Q: What does DFT-r2SCAN give for the V3Mo2Ru (101) surface (space group P4/mmm, #123) (11.4 Å thick layer)?
A: The average nearest-neighbor distance is 2.529 Å, the extent of the slab's atomic coordinates along the surface normal is 10.20 Å and the closest atom–atom distance is 2.426 Å.

Task: estimate the AM05 result for Sr4CrMoO8 (space group Cmmm, #65).
Answer: theoretical Eg 0.00 eV

Task: estimate the DFT-r2SCAN result for a substitutional Cl impurity at the Br site (5-fold site) in Na2FeBr4 (space group Cmmm, #65) (with 6.25% chlorine).
Answer: cell spin magnetic moment 16 μ_B and highest spin magnetic moment among all atomic sites 3.631 μ_B

Q: What does DFT-r2SCAN give for Hf substituting for Ti in Zr2Ti3Ir (space group R-3m) (1 in 12)?
A: The cell parameter a is 5.616 Å, the c-axis lattice parameter is 12.22 Å, the mean dopant–neighbour distance over the 12 closest atoms is 2.972 Å and the change in average atomic volume is 1.308 %.

Task: estimate the TASK result for NaCoNi2O6 (space group C2/m) (remark: doubtful).
Answer: orientationally averaged effective hole mass (harmonic average) 6.662 m0

Task: estimate the r²SCAN+D3(BJ)-ATM result for a substitutional Y impurity at the Sr site (site 3 of 3) in Sr3Sc4O9 (space group R3, #146) (substitution level 1/6).
Answer: theoretical maximum gap around the Fermi energy 3.228 eV and theoretical HOMO-LUMO energy gap ΔEHL 0.641 eV

Q: What does vdW-DF3-opt1 give for a substitutional Nb impurity at the Ir site in L10 VIr (substitution level 1/16)?
A: The DOS within ~0.4 eV of EF is 0.969 states/eV per atom.

Task: estimate the DFT-HSE06 result for LiBa4Bi3O12 (space group Im-3m, #229).
Answer: theoretical Eg 2.06 eV

Task: estimate the r²SCAN0 result for a neutral O vacancy defect (site 6 of 6) in KZnB3O6 (space group P-1, #2) (cell size N_atoms = 44).
Answer: theoretical maximum gap around the Fermi energy 5.986 eV and theoretical HOMO-LUMO energy gap ΔEHL 5.986 eV

Q: What does DFT-r2SCAN give for the Cu2ZnO3 (100) surface (space group Pmmn, #59) (7.8 Å thick layer)?
A: The average nearest-neighbor distance is 1.894 Å, the extent of the slab's atomic coordinates along the surface normal is 6.057 Å and the closest atom–atom distance is 1.837 Å.

Experimentally, undoped KCdCO3F (P-6m2) has an optical gap of 5.11 eV (powder, diffuse reflectance).
Q: What does GW (G0W0 from HSE06) give for a neutral O vacancy defect in KCdCO3F (space group P-6c2, #188) (cell size N_atoms = 42)?
A: The theoretical maximum gap around the Fermi energy is 5.424 eV and the theoretical HOMO-LUMO energy gap ΔEHL is 5.424 eV.

Task: estimate the r²SCAN+D3(BJ) result for Ag4Cu (space group P4/nmm, #129).
Answer: cell volume per atom 15.8 A^3/atom

Task: estimate the PET-MAD-S 1.6 (machine-learned potential) result for Nb3W4 (space group R-3m, #166).
Answer: Voigt–Reuss–Hill shear modulus 76.45 GPa, Hill Young's modulus EH 201.0 GPa, single-crystal elastic constant C11 285.4 GPa, single-crystal elastic constant C12 129.1 GPa, single-crystal elastic constant C13 128.8 GPa and single-crystal elastic constant C33 282.0 GPa

Task: estimate the DFT-HSE06 result for the (100) surface of CdHgZnS3 (space group P21) (12.0 Å film).
Answer: theoretical Eg 2.36 eV

Q: What does BLYP give for the IrCo4Ag3 (11-20) surface (space group P3m1, #156) (4.0 Å thick layer)?
A: The theoretical Eg is 0.00 eV.

Q: What does r²SCAN+D3(BJ) give for a 2D sheet of ordered ZrS1.75Se0.25 (space group Cm, #8) (1 monolayer)?
A: The orientationally averaged effective hole mass (harmonic average) is 0.270 m0.

Task: estimate the DFT-r2SCAN result for a neutral Y vacancy (next to 6 Se) in Y2Tl2SSe3 (space group P3m1) (32-atom cell, from the pure elements).
Answer: formation energy E_f 8.01 eV

Task: estimate the DFT-HSE06 result for the Pb6Se5Te (010) surface (space group C2/m, #12) (19.6 Å thick layer) (remark: doubtful: it includes the strain energy of another functional's geometry).
Answer: E_surf 0.36 J m⁻²

Task: estimate the DFT-r2SCAN result for a substitutional C impurity at the B site in Ba2AgB2O6 (space group C2/m, #12) (substitution level 1/6) (remark: doubtful: the average over energy may be far from the value at the Fermi level itself, and can even change the other way).
Answer: DOS within ~0.4 eV of EF 0.118 states/eV per atom

Task: estimate the DFT-HSE06 result for a substitutional Co impurity at the Mg site in MgZr2N3 (space group Pnma, #62) (substitution level 1/8) (remark: doubtful: it includes the strain energy of another functional's geometry).
Answer: substitution energy E_sub 1.65 eV

Task: estimate the DFT-PBEsol result for V substituting for Mn in L12 MnNi3 (space group Pm-3m) (1 in 8).
Answer: DOS within ~0.4 eV of EF 1.050 states/eV per atom, electron spin polarization in an energy window around EF 16.02 % and highest spin magnetic moment among all atomic sites 3.160 μ_B

Task: estimate the r²SCAN-L result for Fe2Rh2Pt5 (space group Fmmm, #69).
Answer: DOS within ~0.2 eV of EF 0.868 states/eV per atom, electron spin polarization in an energy window around EF -5.57 % and highest spin magnetic moment among all atomic sites 3.219 μ_B

Q: What does DFT-PBEsol give for a substitutional Lu impurity at the Sr site in tetragonal SrTiO3 (substitution level 1/8) (remark: doubtful)?
A: The cell spin magnetic moment is 0.310 μ_B and the highest spin magnetic moment among all atomic sites is 0.030 μ_B.

Task: estimate the MEAM (force field) result for Mn3Fe4 (space group C2/m, #12).
Answer: Voigt–Reuss–Hill shear modulus 72.53 GPa, Hill Young's modulus EH 187.0 GPa, VRH Poisson's ratio 0.289, polycrystalline longitudinal sound velocity 5.636 km/s, polycrystalline shear wave velocity 3.071 km/s and elastic Debye temperature θD 445.8 K

Task: estimate the DFT-PBEsol result for the (100) surface of HfTaSi (space group P4/nmm) (11.3 Å film).
Answer: vacuum work function 4.24 eV

Q: What does DFT-HSE06 give for the LaYCu2O4 (11-20) surface (space group P-3m1, #164) (5.5 Å thick layer)?
A: The ionization energy is 4.48 eV.

Q: What does HSE06+D3(BJ) give for a substitutional As impurity at the Se site (site 3 of 5) in ordered Hf0.4Zr0.6Se2 (space group P-1, #2) (substitution level 1/20)?
A: The theoretical maximum gap around the Fermi energy is 0.744 eV and the theoretical HOMO-LUMO energy gap ΔEHL is 0.000 eV.

Task: estimate the DFT-r2SCAN result for Cu substituting for Rh (next to 1 P) in Rh2Ni2AsP (space group P4mm) (1 in 8).
Answer: cell parameter a 3.545 Å, c-axis lattice parameter 5.987 Å, average distance from the impurity site to its closest neighbour 2.282 Å and change in average atomic volume 0.499 %

Q: What does DFT-HSE06 give for the ordered Hf0.25Ti1.75N (010) surface (space group Imm2, #44) (10.4 Å thick layer)?
A: The theoretical Eg is 0.00 eV.

Q: What does DFT-HSE06 give for the CsScMnBr6 (11-20) surface (space group P312, #149) (3.4 Å thick layer)?
A: The magnetization M is 0.56 μB per atom.

Task: estimate the optPBE-vdW result for Pt substituting for Ir (4-fold site) in Mg2Ir5CuB2 (space group P4/mbm) (1 in 20).
Answer: substitution energy E_sub -0.12 eV

Task: estimate the DFT-HSE06 result for a substitutional Pb impurity at the Sb site in stephanite (Ag5SbS4) (substitution level 1/4) (remark: doubtful: it includes the strain energy of another functional's geometry).
Answer: substitution energy E_sub 0.65 eV